Simulation summary

According to DFT-r2SCAN, NiRuGeSi (Pmn2$_1$) (uniaxially strained by -2% along [100]) has a theoretical bandgap of 0.00 eV.
At the DFT-PBEsol level, AuCsO$_2$ (P6$_3$/mmc) shows a theoretical bandgap of 0.00 eV.
According to DFT (LDA), NiZr$_2$P (P2$_1$/m) has a theoretical bandgap of 0.00 eV.
At the DFT-r2SCAN level, NbK$_3$O$_8$ (I$\bar{4}$2m) shows a theoretical bandgap of 3.27 eV.
At the WC level, ordered Hf$_{0.5}$Zr$_{0.5}$O$_2$ (P$\bar{4}$m2) (under an applied pressure of 3 GPa) shows a theoretical bandgap of 4.11 eV.
In the lab, SiO2 (amorphous) shows a band gap of 8.8 eV (photoconductivity threshold taken as the gap). At the HSE06@PBE level, SiO2 (Fddd) shows a theoretical bandgap of 7.54 eV.
At the PBE0 level, Sn3GeTe4 (R3m) (+1.2% biaxial strain in the (10-10) plane) shows a theoretical bandgap of 0.88 eV.
Experimentally, GeO2 (P42/mnm) has a band gap of 4.68 eV (rutile, 10 K, optical absorption). At the PBEsol+D3(BJ) level, tetragonal GeO$_2$ shows a theoretical bandgap of 1.64 eV.
According to DFT (LDA), NbHf$_3$S$_8$ (P2/m) (uniaxially strained by -1.5% along [010]) has a theoretical bandgap of 0.00 eV.
At the BLYP level, Al2Ag3In3 (P-6m2) (on the lattice of Mg2Ag3In3) shows a theoretical bandgap of 0.00 eV.
At the PBE0@PBE level, ordered ZnS$_{0.5}$Se$_{0.5}$ (P3m1) shows a theoretical bandgap of 3.18 eV.
At the DFT-HSE06 level, ordered Si$_{0.125}$Ge$_{0.875}$ (Amm2) shows a theoretical bandgap of 0.70 eV.
According to DFT (LDA), ordered AlSe$_{0.5}$S$_{0.5}$ (P$\bar{6}$m2) has a theoretical bandgap of 1.09 eV.
At the HSE06@PBE level, BiAlO$_4$ (P3$_1$21) shows a theoretical bandgap of 2.80 eV.
According to DFT-PBE, ordered In$_{0.25}$Ga$_{0.5}$Al$_{0.25}$P (Pm) (uniaxially strained by -1% along [001]) has a theoretical bandgap of 1.26 eV.
At the DFT-HSE06 level, SnSi5C6 (P3m1) shows a theoretical bandgap of 1.57 eV.
When AlP (F-43m) is measured, the band gap is 2.45 eV (300 K, indirect). At the DFT (LDA) level, wurtzite AlP shows a theoretical bandgap of 1.82 eV.
In experiments on unstrained BaTiO3 (Pm-3m), the band gap is 3.41 eV (thermal gap from high-temperature equilibrium conductivity (above 600 C), conductivity minimum vs PO2). At the GW (G0W0 from PBE) level, BaTiO3 (Pm-3m) (on the lattice of PbTiO3) shows a theoretical bandgap of 3.18 eV.
At the LAK level, ordered W$_{0.75}$Mo$_{0.25}$Se$_2$ (P$\bar{6}$m2) shows a theoretical bandgap of 1.00 eV.
At the HSE06@PBE level, Sr$_2$NCl (R$\bar{3}$m) (+2% (0001) biaxial strain, out-of-plane dimension fixed) shows a theoretical bandgap of 3.00 eV.
As measured, unstrained AlCuCl4 (P-42c) has an optical gap of 4.3 eV (powder, diffuse reflectance edge). At the PBE+D3(BJ) level, α-AlCuCl$_4$ (uniaxially strained by +1% along [001]) shows a theoretical bandgap of 2.61 eV.
At the DFT-PBE level, ordered InAs$_{0.2}$Sb$_{0.8}$ (Imm2) shows a theoretical bandgap of 0.00 eV.
At the DFT-PBEsol level, ordered Ge$_{2.5}$Si$_{0.5}$N$_4$ (Pm) ((100)-plane biaxial strain: +1%) shows a theoretical bandgap of 2.35 eV.
According to HSE06+D3(BJ), ordered Ge$_{0.5}$Si$_{2.5}$N$_4$ (Pm) ((010)-plane biaxial strain: -3%) has a theoretical bandgap of 5.16 eV.